First-principles data

HgFeO₂ (space group Fddd, #70)
functional: PBE+U
lattice constant a: 9.272 Å
lattice constant b: 9.289 Å
lattice constant c: 9.629 Å

GaAl2BN4 (space group Pmm2)
functional: MACE-MPA-0 (machine-learned potential)
shear modulus (Hill average): 116.4 GPa
Young's modulus (Hill average): 295.4 GPa
Poisson's ratio (Hill average): 0.269
Vickers hardness (empirical estimate): 17.58 GPa
longitudinal speed of sound in a polycrystal: 9.443 km/s
transverse speed of sound in a polycrystal: 5.311 km/s

HfWN₂ (space group P-6m2, #187)
functional: DFT (PBE)
density of states within about 0.2 eV of the Fermi level: 0.277 states/eV per atom
mean Fermi velocity: 2.644 10⁵ m/s

ScGe₂SbTe₅ (space group P3m1, #156)
functional: rVV10
hole mass (harmonic mean over directions): 0.160 m_e
shear modulus (Hill average): 21.43 GPa
Young's modulus (Hill average): 54.81 GPa
elastic constant C11: 76.91 GPa
elastic constant C12: 22.66 GPa

CuAlTe₂, 2D form, uniaxial ΔL/L_0 = +1.5% along the in-plane direction orthogonal to a shortest lattice vector
functional: DFT (PBEsol)
ionization energy: 4.51 eV

Mg₆ZnS₇ (space group R-3m, #166)
functional: MACE-MPA-0 (machine-learned potential)
shear modulus (Hill average): 43.51 GPa
Young's modulus (Hill average): 108.6 GPa
elastic constant C11: 133.8 GPa
elastic constant C12: 44.93 GPa
elastic constant C13: 37.11 GPa
elastic constant C33: 140.7 GPa

Fe3CoPt4Ni4 (space group Pmm2)
functional: DFT (PBE)
volume: 12.9 Å³/atom

MgCdZnO₃ (space group P3m1, #156)
functional: r2SCAN meta-GGA
formation energy: -1.91 eV/atom

ordered Si₀.₅Ge₀.₂₅Sn₀.₂₅ (space group P3m1, #156)
functional: DFT-LDA
volume: 23.5 Å³/atom

ordered Mg₃P₀.₅As₁.₅ (space group R-3m, #166)
functional: DFT (PBEsol)
formation energy: -0.45 eV/atom

SrCaHfPbO₆ (space group F-43m, #216)
functional: r2SCAN meta-GGA
density: 7.094 g/cm³
mean distance to the nearest neighbour: 2.221 Å
lattice constant a: 8.294 Å
mean distance from the Pb site to its 6 nearest neighbours: 2.114 Å

ScAsO₄ (space group I-4, #82)
functional: DFT (PBE)
computed band gap: 4.63 eV

PtNiGeSi (space group P4mm)
functional: DFT (PBE)
volume: 14.2 Å³/atom

Ru2CoNiSi8 (space group Cm), -1% uniaxial strain along [001]
functional: r2SCAN meta-GGA
density of states within about 0.4 eV of the Fermi level: 0.264 states/eV per atom
energy relative to the unstrained cell: 0.800 meV/atom
uniaxial stress, positive in tension: -1.907 GPa

FeCoNi (space group Imm2, #44)
functional: DFT (PBE)
net magnetic moment: 1.62 μB/atom
observed: Fe0.333Co0.333Ni0.333 (alloy, Fm-3m): saturation moment per atom = 1.702 μB (5 K, SQUID magnetometry)

ordered Mg₀.₅Zn₀.₅O (space group R3m, #160)
functional: HSE06@PBE
computed band gap: 3.47 eV
observed: Mg0.5Zn0.5O (alloy, P63mc): band gap = 4.5 eV (film)

hexagonal HfB₂, under uniaxial strain of +1.6% in the [0001] direction, other dimensions fixed
functional: r2SCAN meta-GGA
remark: without LO-TO splitting
highest zone-center phonon frequency: 824 cm-1

SnSi₂O₆ (space group C222, #21), under 2.5 GPa pressure
functional: PBE0@PBE
computed band gap: 5.85 eV

LiAgTa2O6 (space group R3), -1.5% biaxial strain in the (0001) plane, other dimensions held
functional: HSE06@PBE
computed band gap: 4.13 eV

PbSiC2 (space group R3m), -2% biaxial strain in the (0001) plane
functional: CHGNet 0.3.0+D3(BJ) (machine-learned potential)
volume: 13.4 Å³/atom

In3GaAl2Sb6 (space group P-4m2)
functional: MACE-MPA-0 (machine-learned potential)
lowest optical phonon at the zone centre (negative if imaginary): 34.54 cm⁻¹

Pb₂ZrSnO₆ (space group P4/mmm, #123)
functional: DFT (PBE)
volume: 14.6 Å³/atom

MgAlCH (space group P4/mmm)
functional: DFT (PBEsol)
density of states within about 0.2 eV of the Fermi level: 0.112 states/eV per atom

wurtzite ZnO
functional: DFT (PBE)
computed band gap: 0.82 eV
observed: band gap = 3.2 eV (wurtzite)